| Formula | Space group | Case | Method | Remark | Result | measured |
|---|---|---|---|---|---|---|
| Cu₃Ag₂ | R-3m, rhombohedral | - | r2SCAN | - | average DOS within approximately ±0.2 eV of the Fermi level 0.271 states/eV per atom | - |
| Cd₂SO | P4/mmm, tetragonal | +0.5% equibiaxial strain in (110) | PBE | - | V/N 17 A^3/atom | - |
| KTi2CP | P4mm | -0.75% biaxial strain in the (110) plane | PBE | doubtful | average DOS within approximately ±0.2 eV of the Fermi level 0.302 states/eV per atom | - |
| Zn₂Cd₂STe₃ | Pm, monoclinic | - | PET-OMAD-S (machine-learned potential) | - | E_form -0.4 eV per atom | - |
| rutile niobium dioxide | - | - | MACE-MPA-0 (machine-learned potential) | without LO-TO splitting | highest optical phonon frequency at Γ 534 1/cm | - |
| CuCoTi₂ | P4/mmm, tetragonal | - | PBE | - | E_form -0.2 eV per atom | - |
| GaPd₂ | P-62m, hexagonal | - | PBEsol | - | E_form -0.6 eV per atom | GaPd2 (Pnma): formation enthalpy -193 kJ/mol (give or take 0.021, by high-temperature direct synthesis calorimetry) |
| AgFeHf2O6 | R3 | - | r2SCAN+rVV10 | - | maximum local spin moment 3.949 μB | - |
| InAlBi2 | Pmmm | - | RPBE | - | V/N 30 A^3/atom | - |
| NbW2Mo2Si10 | Fmmm | +0.8% biaxial strain in the (100) plane | PBEsol | - | average DOS within approximately ±0.4 eV of the Fermi level 0.219 states/eV per atom; strain energy per atom 2.874 meV atom⁻¹; ⟨σ_∥⟩ (tension positive) 4.283 GPa | - |
| ZnCd₃Se₄ | P2₁, monoclinic | [001] axis strained uniaxially by +1.5% | PBE | - | harmonic mean of the directional hole effective masses 0.214 mₑ; strain energy per atom 0.819 meV atom⁻¹; uniaxial stress (tension positive) 0.633 GPa | - |
| AlGaPSb | R3m, rhombohedral | - | PBE | doubtful | average DOS within approximately ±0.2 eV of the Fermi level 0.040 states/eV per atom | - |
| fcc cobalt | - | - | PBEsol | doubtful | bulk modulus K 248 GPa | bulk modulus 187 GPa (fcc) |
| NbPb₂ScO₆ | Pmm2, orthorhombic | - | PBEsol | - | E_form -2.4 eV per atom | - |
| ScGeSe2I | I-4m2 | -1.6% biaxial strain in the (001) plane | SevenNet-l3i5 (machine-learned potential) | - | V/N 31 A^3/atom | - |
| HfGeO4 | Cmmm | - | LDA (VWN) | - | m_e* 0.32 mₑ | - |
| Mn2FePt | P4/mmm | - | PBE+rVV10L | - | average DOS within approximately ±0.2 eV of the Fermi level 0.885 states/eV per atom; spin polarisation near the Fermi level 51.45 %; maximum local spin moment 3.674 μB | - |
| PbZrBa₂O₆ | P4/mmm, tetragonal | -1.2% equibiaxial strain in (001) | PBEsol | doubtful | harmonic mean of the directional hole effective masses 0.564 mₑ | - |
| gold(I) chloride | - | free-standing 2D crystal, in-plane strain: -1%, biaxial | PBE | doubtful | harmonic mean of the directional hole effective masses 0.576 mₑ | - |
| magnesium chloride | P4₂/mnm, tetragonal | +2% biaxial strain in (001), no Poisson relaxation | PBE+D3 | - | harmonic mean of the directional hole effective masses 1.609 mₑ; strain energy per atom 4.694 meV atom⁻¹; ⟨σ_∥⟩ (tension positive) 1.567 GPa | - |
| Zr4CAs4 | I4/mmm | +1.5% biaxial strain in the (001) plane | PET-MAD-S 1.6 (machine-learned potential) | - | V/N 27 A^3/atom | - |
| GaBCO | - | free-standing 2D crystal | HSE06 | doubtful | E_vac − E_CBM 4.1 eV | - |
| zinc-blende GaAs | F-43m | - | HSE06 | - | computed minimum direct energy gap 1.417 eV | band gap 1.42 eV (sphalerite, 298 K) |
| AlAuSe₂ | Pmn2₁, orthorhombic | [100] axis strained uniaxially by +2.4% | PBE+D3(BJ) | - | cell parameter a 4.022 Å; unit-cell edge length b 10.67 Å; unit-cell edge length c 4.329 Å; ρ 6.826 g/cm3; ⟨d_NN⟩ 2.463 Å; smallest first-neighbour distance of selenium 2.388 Å | - |